How well do first-principles methods describe C6H10N4O (P-1)?

Volume: calculated: HSE06+D3 9.967 Å³/atom; rVV10 9.896 Å³/atom; PET-OMAD-S+D3(BJ) (machine-learned potential) 9.545 Å³/atom; r2SCAN+D3(BJ) 9.842 Å³/atom; r2SCAN+rVV10 9.76 Å³/atom | lab: 10.34 Å³/atom (123 K, diffraction)